Within r2SCAN, Fe2S3 in R-3c, #167 (+3% axial strain in the [0001] direction) (remark: doubtful) is found to have a density of electronic states g(E) within roughly 0.2 eV on either side of the Fermi level of 0.339 states/eV per atom. Within PBEsol, Au2GaLi4Pb in R3m, #160 is found to have a density of electronic states g(E) within roughly 0.2 eV on either side of the Fermi level of 0.276 states/eV per atom. Within r2SCAN, CoCuZr2 in Pm, #6 is found to have a density of electronic states g(E) within roughly 0.2 eV on either side of the Fermi level of 0.785 states/eV per atom and an avg. Fermi velocity vF of 2.538 10⁵ m/s. MgHgTe2 in P4/mmm was studied in PBEsol, where its density of electronic states g(E) within roughly 0.2 eV on either side of the Fermi level equals 0.348 states/eV per atom, its shear modulus (VRH average) equals 23.18 GPa, its Young's modulus (Voigt–Reuss–Hill average) equals 60.98 GPa, its single-crystal elastic constant C11 equals 89.19 GPa, its single-crystal elastic constant C12 equals 46.21 GPa and its single-crystal elastic constant C13 equals 32.37 GPa. HfNbSi4Ti2 in Pmmm, #47 (pressurized to 2 GPa) was studied in r2SCAN, where its density of electronic states g(E) within roughly 0.2 eV on either side of the Fermi level equals 0.516 states/eV per atom. Cd3S2Se in I4/mmm, #139 was studied in LDA (remark: doubtful), where its density of electronic states g(E) within roughly 0.2 eV on either side of the Fermi level equals 0.108 states/eV per atom. Within PBE, CuNb in R-3m, #166 (lattice fixed to that of MoCu) is found to have a density of electronic states g(E) within roughly 0.2 eV on either side of the Fermi level of 0.780 states/eV per atom and an avg. Fermi velocity vF of 5.787 10⁵ m/s. ordered W0.5Mo0.5Si2 in C2/m, #12 (ε_biax = -4.5% in the (001) plane, all other strains zero) was studied in PBEsol, where its density of electronic states g(E) within roughly 0.2 eV on either side of the Fermi level equals 0.089 states/eV per atom, its energy relative to the unstrained structure equals 111.8 meV atom⁻¹ and its mean in-plane stress (negative in compression) equals -33.02 GPa. rhombohedral Sb was studied in rSCAN (remark: doubtful), where its density of electronic states g(E) within roughly 0.2 eV on either side of the Fermi level equals 0.053 states/eV per atom. CoCuMn2Sb2 in P-4m2, #115 (ε_biax = +3% in the (100) plane, all other strains zero) was studied in revPBE, where its density of electronic states g(E) within roughly 0.2 eV on either side of the Fermi level equals 0.316 states/eV per atom, its spin polarization around the Fermi energy equals 84.28 % and its maximum spin magnetic moment on a single atom equals 3.780 μB. ordered Hf0.75Ti0.25C in Cmmm, #65 was studied in AM05, where its density of electronic states g(E) within roughly 0.2 eV on either side of the Fermi level equals 0.145 states/eV per atom. Within r²SCAN+D3(BJ), Ag3Hg2Zr3 in Pmm2, #25 is found to have a density of electronic states g(E) within roughly 0.2 eV on either side of the Fermi level of 0.548 states/eV per atom. Within PBEsol, PdCuAuSn in F-43m (at 5 GPa) is found to have a density of electronic states g(E) within roughly 0.2 eV on either side of the Fermi level of 0.344 states/eV per atom and an avg. Fermi velocity vF of 9.624 10⁵ m/s. B2 AgSc was studied in optB88-vdW, where its density of electronic states g(E) within roughly 0.2 eV on either side of the Fermi level equals 0.879 states/eV per atom, its avg. Fermi velocity vF equals 4.089 10⁵ m/s, its shear modulus (VRH average) equals 31.37 GPa, its Young's modulus (Voigt–Reuss–Hill average) equals 83.61 GPa, its single-crystal elastic constant C11 equals 108.9 GPa and its single-crystal elastic constant C12 equals 70.44 GPa. SiTa in I-4m2, #119 was studied in r2SCAN, where its density of electronic states g(E) within roughly 0.2 eV on either side of the Fermi level equals 0.459 states/eV per atom and its avg. Fermi velocity vF equals 7.131 10⁵ m/s. AlCrCSi in R3m (at 6 GPa) was studied in PBE, where its density of electronic states g(E) within roughly 0.2 eV on either side of the Fermi level equals 0.601 states/eV per atom, its avg. Fermi velocity vF equals 2.620 10⁵ m/s, its spin polarization around the Fermi energy equals 2.38 % and its maximum spin magnetic moment on a single atom equals 0.506 μB. Within SCAN, ordered Ge0.2Sn0.8C in R3m, #160 is found to have a density of electronic states g(E) within roughly 0.2 eV on either side of the Fermi level of 0.154 states/eV per atom. Within PBE, Mn in Fm-3m, #225 is found to have a density of electronic states g(E) within roughly 0.2 eV on either side of the Fermi level of 1.426 states/eV per atom and an avg. Fermi velocity vF of 4.154 10⁵ m/s. Cr2I2OSe in Pmm2, #25 was studied in rev-vdW-DF2, where its density of electronic states g(E) within roughly 0.2 eV on either side of the Fermi level equals 0.435 states/eV per atom, its spin polarization around the Fermi energy equals 96.87 % and its maximum spin magnetic moment on a single atom equals 3.118 μB. cubic perovskite O3SrTa was studied in LDA (remark: doubtful), where its density of electronic states g(E) within roughly 0.2 eV on either side of the Fermi level equals 0.216 states/eV per atom. Within PBEsol, NiAs-type NiTe in P63/mmc, #194 (-2% axial strain in the [0001] direction) is found to have a density of electronic states g(E) within roughly 0.2 eV on either side of the Fermi level of 0.602 states/eV per atom, an energy relative to the unstrained structure of 3.027 meV atom⁻¹ and a uniaxial stress (tension positive) of -2.708 GPa. Within LDA, Au3Si in Fm-3m, #225 is found to have a density of electronic states g(E) within roughly 0.2 eV on either side of the Fermi level of 0.183 states/eV per atom and an avg. Fermi velocity vF of 11.67 10⁵ m/s. Within r2SCAN, Al2Zn in P-3m1, #164 is found to have a density of electronic states g(E) within roughly 0.2 eV on either side of the Fermi level of 0.328 states/eV per atom and an avg. Fermi velocity vF of 13.35 10⁵ m/s. Within PBE, CNTiV in P4/mmm, #123 is found to have a density of electronic states g(E) within roughly 0.2 eV on either side of the Fermi level of 0.533 states/eV per atom and an avg. Fermi velocity vF of 4.914 10⁵ m/s. Within WC, NbP in P-6m2, #187 (under biaxial strain of +0.75% in the (0001) plane) is found to have a density of electronic states g(E) within roughly 0.2 eV on either side of the Fermi level of 0.275 states/eV per atom and an avg. Fermi velocity vF of 3.195 10⁵ m/s. AlAsBN in Pmm2, #25 was studied in TPSS, where its density of electronic states g(E) within roughly 0.2 eV on either side of the Fermi level equals 0.201 states/eV per atom and its avg. Fermi velocity vF equals 8.298 10⁵ m/s. As measured, CrGe3La (P63/mmc) has an ordered moment of 1.4 μB (hexagonal perovskite, for Cr, 5 K, neutron powder diffraction). CrGe3La in P63/mmc, #194 was studied in PBE, where its density of electronic states g(E) within roughly 0.2 eV on either side of the Fermi level equals 0.390 states/eV per atom, its spin polarization around the Fermi energy equals -46.50 % and its maximum spin magnetic moment on a single atom equals 1.557 μB. HgSnZn2 in F-43m, #216 was studied in WC, where its density of electronic states g(E) within roughly 0.2 eV on either side of the Fermi level equals 0.391 states/eV per atom and its avg. Fermi velocity vF equals 11.29 10⁵ m/s. AlNi2W in Fm-3m, #225 (lattice fixed to that of TiNi2Al) was studied in PBE, where its density of electronic states g(E) within roughly 0.2 eV on either side of the Fermi level equals 0.661 states/eV per atom, its avg. Fermi velocity vF equals 3.846 10⁵ m/s and its maximum spin magnetic moment on a single atom equals 0.000 μB. CGe3Ta4 in Pm, #6 was studied in r2SCAN, where its density of electronic states g(E) within roughly 0.2 eV on either side of the Fermi level equals 0.450 states/eV per atom. Within PBEsol, GeIr in Pnma, #62 (under biaxial strain of -0.5% in the (001) plane) is found to have a density of electronic states g(E) within roughly 0.2 eV on either side of the Fermi level of 0.560 states/eV per atom, an energy relative to the unstrained structure of 0.872 meV atom⁻¹ and a mean in-plane stress (negative in compression) of -1.427 GPa. cubic Sn3Y was studied in PBE (remark: doubtful), where its density of electronic states g(E) within roughly 0.2 eV on either side of the Fermi level equals 0.509 states/eV per atom.